Calculated properties

* tungstenite (tungsten disulfide) [No. 194], +2.25% shear strain between [11-20] and [0001]: BEEF-vdW calculated smallest direct gap 1.776 eV [observed: WS2 (P63/mmc): smallest direct gap 1.97 eV (roughly, as the A exciton's energy, at an unstated temperature, by spectroscopic ellipsometry, on exfoliated multilayer flakes)]
* Zr₃TaSi₄Te₄ [No. 107]: SevenNet-l3i5 (machine-learned potential) (remark: doubtful: it includes the strain energy of another functional's geometry) energy of mixing from TaSiTe and ZrSiTe in the P4/nmm structure 11.43 meV/atom
* molybdenum dichloride dioxide [No. 26]: DD-r2SCANH+SOC calculated band gap 4.37 eV
* Cd₂Mg₂SeTe₃ [No. 156]: PET-OMat-S (machine-learned potential) volume 33.5 Å³/atom
* Nb-Ir-Co compound NbIrCo₂ [No. 123], +0.8% biaxial strain in the (110) plane: r2SCAN meta-GGA density of states within about 0.2 eV of the Fermi level 0.637 states/eV per atom, mean Fermi velocity 3.605 10⁵ m/s, Drude plasma energy (mean over directions) 4.632 eV, resistivity times mean free path, ρλ (mean over directions) 10.96 10⁻¹⁶ Ω m², energy relative to the unstrained cell 2.849 meV/atom, mean in-plane stress, positive in tension 4.424 GPa
* MoPd3 [R-3m]: MACE-MPA-0 (machine-learned potential) formation energy -0.06 eV/atom
* Ba-Pd-Ga compound BaPdGa [No. 129]: MACE-MPA-0 (machine-learned potential) volume 29.2 Å³/atom
* CsSnGaF6 [P1], -2.4% uniaxial strain along [001]: CAM-B3LYP (remark: doubtful: this method may have relaxed the cell to another structure than the given one) lowest optical phonon at the zone centre (negative if imaginary) 20.55 cm⁻¹